First-principles data

Within DFT-PBEsol, Nb2P3 (C2/m) is found to have an average volume per atom of 16.9 Å³/atom.
Within DFT-r2SCAN, Nb2InSn3 (Fdd2) is found to have an average volume per atom of 22.9 Å³/atom.
KLiTlBi (R3m) was studied in PBEsol+D3(BJ) (remark: doubtful: it relaxed to a cell whose proportions differ from the given one's by over 8%), where its average volume per atom equals 29.8 Å³/atom.
Within DFT-r2SCAN, TiNbN2 (P4/mmm) (+1.6% isotropic strain within the (001) plane) is found to have an average volume per atom of 10.4 Å³/atom.
Within PET-OMat-S (machine-learned potential), Pd6BBi2 (Fm-3m) is found to have an average volume per atom of 17.0 Å³/atom.
Within DFT-PBEsol, Sr2HfNiO6 (P4/mmm) is found to have an average volume per atom of 12.4 Å³/atom.
Within DFT-r2SCAN, Mg3Pb4S3Se4 (R3m) is found to have an average volume per atom of 24.2 Å³/atom.
Within DFT-r2SCAN, KTlI2 (R-3m) (under 4 GPa pressure) is found to have an average volume per atom of 37.1 Å³/atom.
Within MACE-MPA-0 (machine-learned potential), TaMo8 (I4/mmm) (at 3 GPa) is found to have an average volume per atom of 15.8 Å³/atom.
PdSe2 (Pa-3) was studied in LDA+SOC, where its average volume per atom equals 18.9 Å³/atom. As measured, PdSe2 (Pbca) has a volume of 21.20 Å³/atom (diffraction).
Within Tersoff (force field), orthorhombic tridymite (silica) (C2221) (+2% uniaxial deformation along [100]) is found to have an average volume per atom of 15.9 Å³/atom. In the lab, unstrained SiO2 (C2221) shows a volume of 15.08 Å³/atom (diffraction).
Bi2SiN2O2 (P-3m1) was studied in vdW-DF-C09, where its average volume per atom equals 17.2 Å³/atom.
Within r²SCAN+rVV10, TaPt4S6Se4 (P3m1) is found to have an average volume per atom of 20.3 Å³/atom.
Hf3NbC2Si2 (P3m1) (+1.5% uniaxial deformation along [1-100]) was studied in PET-OMat-S (machine-learned potential), where its average volume per atom equals 15.3 Å³/atom.
NiZnC6N6 (Fm-3m) was studied in PET-OMat-S (machine-learned potential), where its average volume per atom equals 20.1 Å³/atom.
Within SevenNet-l3i5 (machine-learned potential), CaLaPd2As2 (P-3m1) is found to have an average volume per atom of 22.0 Å³/atom.